DFT results

Crystal	Symmetry	Case	Functional	Remark	Result	experimental value
FeCo6Al5(010) slab	Cmmm	slab: large	RPBE	-	adsorption energy of H by RPBE -0.439 eV; adsorption energy of CO by RPBE -1.73 eV; adsorption energy of H less that of CO by RPBE 1.29 eV	-
Ag4Sn(121) slab	I4/m	-	r2SCAN meta-GGA	on (121), next to Ag	barrier to splitting gaseous H2 in r2SCAN 1.095 eV; energy of H2's fragments side by side in r2SCAN 0.22 eV; transition-state energy for splitting H2 in r2SCAN 1.09 eV	-
CuGe12Si16P3	P1	-	HSE06 hybrid DFT	-	calculated least direct gap 0.80 eV	-
Y5AuTe4	P-1	elements: metals	r2SCAN meta-GGA	-	energy of the cheapest swap of two unlike atoms 0.74 eV	-
Ga2(SO4)(TeO3)(OH)2	P21/m	-	r²SCAN+D4	-	volume 11 Å³/atom	volume = 11.27 Å³/atom (100 K, diffraction)
MgAu2F8	P21/c	-	r²SCAN for the defects, against the other code's G0W0 band edges	-	p-type doping limit above G0W0's valence-band top 0.89 eV	-
Hf2Ni7	C2/m	(20-1) surface, no spin	r2SCAN meta-GGA	-	surface energy 2.4 J/m2	-
Hg2OI	C2/c	-	r2SCAN meta-GGA	-	volume 26 Å³/atom	volume = 25.21 Å³/atom (diffraction)